At the MACE-MPA-0 (machine-learned potential) level, ZrSiO$_{4}$ (space group Cmmm) (at a pressure of 12 GPa) shows a volume of 10.0 Å³/atom. When ZrSiO4 (I41/amd) at ambient pressure is measured, the volume is 10.86 Å³/atom (diffraction).
At the PBEsol level, InAl3N4 (space group P3m1) (+1% biaxial strain in the (0001) plane) shows a volume of 11.8 Å³/atom.
At the PBE level, Ba3PBi (space group P63/mmc) shows a volume of 42.7 Å³/atom.
According to r2SCAN, ordered Cd$_{0.5}$Hg$_{0.5}$Se (space group R3m) has a volume of 29.3 Å³/atom.
At the r2SCAN level, CrBiO$_{3}$ (space group R32) shows a volume of 12.8 Å³/atom. Experiment gives CrBiO3 (C2/c) a volume of 11.78 Å³/atom (7 K, diffraction).
According to Stillinger-Weber (force field), ordered Cd$_{0.75}$Hg$_{0.25}$Te (space group Cm) (under biaxial strain of -1.5% in the (010) plane) has a volume of 33.3 Å³/atom.
At the PBEsol level, CoK$_{3}$F$_{6}$ (space group Fm-3m) (under biaxial strain of +1.5% in the (001) plane) shows a volume of 17.0 Å³/atom.
According to PBE, beta1-V$_{2}$H has a volume of 9.6 Å³/atom.
According to rev-vdW-DF2, BiSbSeTe$_{2}$ (space group Cm) has a volume of 32.9 Å³/atom.
According to PBEsol, ordered Hf$_{0.75}$Zr$_{0.25}$O$_{2}$ (space group C222) has a volume of 13.9 Å³/atom.
According to PET-OMAD-S (machine-learned potential), PbSnSeTe (space group P4/mmm) (-1.5% uniaxial deformation along [001]) has a volume of 29.5 Å³/atom.
At the PBE level, WTa$_{2}$N$_{3}$ (space group P-6) (-1.5% uniaxial deformation along [0001]) shows a volume of 11.3 Å³/atom.
According to PBEsol, ordered Ga$_{0.5}$Al$_{0.5}$N (space group R-3m) (under biaxial strain of -1% in the (0001) plane) has a volume of 8.7 Å³/atom.
At the PET-OMat-S (machine-learned potential) level, CuMnSb (space group I-4m2) shows a volume of 19.0 Å³/atom.
According to SCAN, ThCr2Si2-type Ir$_{2}$LaSi$_{2}$ has a volume of 17.2 Å³/atom. In experiments on Ir2LaSi2 (I4/mmm), the volume is 17.18 Å³/atom (diffraction).
According to PBE, CoCu$_{2}$Se$_{3}$ (space group P-6m2) has a volume of 20.1 Å³/atom.